{"formula": "Zr2Nb3Al", "sg": "No. 166", "xc": "r2SCAN", "maximum magnetic moment on an individual atom [μ_B]": 0.31, "net magnetization [T]": 0.10, "modulus of the electron spin polarization P(EF) [%]": 2, "energy gain of the FM state over the most stable alternative spin configuration [meV per magnetic atom]": 5.4}
{"formula": "Ba2HfTiO6", "sg": "Fm-3m", "xc": "derived from a calculation of effective masses (r²SCAN on HSE06's structure, without spin-orbit coupling)", "electron Fermi surface complexity factor": 7.0}
{"formula": "Mg3SnBr6Cl2", "sg": "No. 164", "xc": "G0W0@r²SCAN", "computed G0W0 band gap used for the scissor correction of the spectrum [eV]": 4.71, "computed G₀W₀ gap [eV]": 4.71}
{"formula": "Mg3Ag12Cd3Al2", "sg": "R3", "xc": "r²SCAN, from the optical spectrum", "intraband plasma frequency [eV]": 4.31}
{"formula": "Th2O3Se", "sg": "No. 129", "case": "temperature: 300", "xc": "PBEsol", "four-phonon scattering fraction for heat-carrying phonons at room temperature (BTE, PBEsol) [%]": 4, "mean free path at which the normalised cumulative κph reaches 0.5 at room temperature in PBEsol BTE calculations [nm]": 34.6}
{"formula": "Li4TeO5", "sg": "No. 2", "xc": "HSE06", "mean atomic volume [Å3/atom]": 9, "measured": "volume = 9.12 Å³/atom (diffraction)"}
{"formula": "Y2ScMg4Ir3", "sg": "No. 127", "case": "element: Sc", "xc": "a learned potential, harmonic, on a structure that the potential relaxed and DFT didn't", "lowest zone-center optical phonon frequency (MLIP, imaginary shown as negative) [1/cm]": -28, "highest zone-centre mode wavenumber from an ML force field neglecting LO/TO splitting [1/cm]": 343, "lowest vibrational wavenumber among modes that double the unit cell (machine-learned force field, negative when imaginary) [1/cm]": -82, "wavenumber of the largest imaginary mode from a machine-learned force field (written as negative, 0 if absent) [1/cm]": -82, "highest phonon frequency from a machine-learned interatomic potential [1/cm]": 343}
{"formula": "Lu4C3", "sg": "No. 220", "xc": "r2SCAN", "crystal density [g/cm^3]": 11.16, "formation energy ΔEcp relative to the most competing phases [meV atom⁻¹]": -8, "cohesive energy Ec [eV per atom]": 6.24}